DFT results

scheelite-type BaMoO4, under biaxial strain of +1.5% in the (001) plane, other dimensions fixed by TPSSh => calculated band gap 5.09 eV [experiment: BaMoO4 (I41/a): optical gap 4.43 eV (at an unstated temperature, by optical absorption, on a single crystal)]
Co6Zn3Si2Ge in Cmmm, biaxial ε∥ = -2%, (001) plane by SevenNet-0 (machine-learned potential) (remark: without LO-TO splitting) => highest Γ-point phonon frequency 375 1/cm
V2Pt in Fmmm by DFT-LDA => density of states within about 0.2 eV of the Fermi energy 1.191 states/eV per atom, mean Fermi speed 2.860 10⁵ m/s
Fe5Al3 in Im-3m by RPA@PBEsol (remark: doubtful: it includes the strain energy of another functional's geometry) => formation energy per atom -0.18 eV/atom
3R-MoS2 by PET-MAD-S 1.6+D3(BJ) (machine-learned potential) (remark: without LO-TO splitting) => highest Γ-point phonon frequency 437 1/cm [experiment: MoS2 (P63/mmc): highest zone-centre phonon 470 cm⁻¹ (300 K, infrared reflectivity)]
TiPtTe4 in P-3m1 by DFT-LDA => formation energy per atom -0.56 eV/atom
ordered Hg0.5Zn0.5Te in P-4m2, biaxial ε∥ = +1.5%, (001) plane by Stillinger-Weber (force field) => volume per atom 31.3 A^3/atom
ordered Sc0.8Ga0.2N in Immm by optB88-vdW => hole effective mass (harmonic mean over directions) 0.410 m_0
In3NAsSb in P3m1, -1% uniaxial strain along [1-100] by optB86b-vdW => density of states within about 0.2 eV of the Fermi energy 0.182 states/eV per atom
L12 NbZn3 by HISS => calculated band gap 0.00 eV
PbCd2SeTe2 in Cm by HSEsol => calculated minimum direct energy gap 2.077 eV
Mg2Cd3S2Se3 in R3m by BEEF-vdW => electron effective mass 0.14 m_0